Computed values

## SbSe2 (C2/m, #12), +2% isotropic strain within the (001) plane
HSE06+D3 results
calculated direct gap Eg,dir: 1.273 eV
strain energy Es: 5.987 meV per atom
mean in-plane stress (negative in compression): 1.748 GPa

## Hf2PtS4Se2 (Cm, #8)
HSE06+D3(BJ) results
calculated direct gap Eg,dir: 1.744 eV

## In2WO6 (C2/m, #12)
hybrid DFT (HSE06) results
calculated direct gap Eg,dir: 3.447 eV

## ZnCN2 (R-3m)
GLLB-SC results
calculated direct gap Eg,dir: 4.838 eV

## Ba2SrUO6 (R-3, #148)
hybrid DFT (HSE06) results
calculated direct gap Eg,dir: 4.217 eV

## BaIn2O4 (P2_1/m, #11)
TPSSh results
calculated direct gap Eg,dir: 3.342 eV
lab value: BaIn2O4 (monoclinic, P21/c): band gap = 2.8 eV (powder, diffuse reflectance)

## SrZrO3 (strontium zirconium trioxide) (R-3, #148)
DD-RSH-CAM results
calculated direct gap Eg,dir: 7.663 eV

## C4H12I4N2 (P-1, #2), at 3 GPa
HSE06+D3 results
calculated direct gap Eg,dir: 2.703 eV
directionally averaged hole effective mass (harmonic mean): 1.141 m₀

## Ca2LaSbO6 (P2_1/c, #14)
hybrid DFT (HSE06) results
calculated direct gap Eg,dir: 5.733 eV

## Pb5SnS5Se (Pm, #6), uniaxially strained by +1% along [100]
MS-PBEl results
calculated direct gap Eg,dir: 0.279 eV

## NaAu3HfTe4 (P-43m, #215), +1.2% isotropic strain within the (001) plane
DFT (PBEsol) results
calculated direct gap Eg,dir: 0.763 eV

## GaTaO4 (gallium orthotantalate) (P1, #1)
SOGGA results
calculated direct gap Eg,dir: 3.056 eV

## C5H4N2O3Se2 (P-1, #2), in the unit cell of C5H4N2O3S2
HSE06+D3 results
calculated direct gap Eg,dir: 3.224 eV

## MgIn2Se2Te2 (C2, #5), -3.6% isotropic strain within the (001) plane
GW (G0W0@HSE06) results
calculated direct gap Eg,dir: 2.150 eV

## Sc2S3 (discandium trisulfide) (Fddd, #70), +2.4% biaxial strain in (001), no Poisson relaxation
hybrid DFT (HSE06) results
calculated direct gap Eg,dir: 2.132 eV
directionally averaged hole effective mass (harmonic mean): 0.451 m₀
strain energy Es: 10.41 meV per atom
mean in-plane stress (negative in compression): 3.090 GPa
lab value: unstrained Sc2S3 (Fddd): band gap = 2.53 eV (powder, diffuse reflection spectroscopy)

## ordered InMo0.5W0.5N3 (R3, #146)
hybrid DFT (HSE06) results
calculated direct gap Eg,dir: 2.774 eV
directionally averaged hole effective mass (harmonic mean): 0.853 m₀
median optical excitation energy: 4.925 eV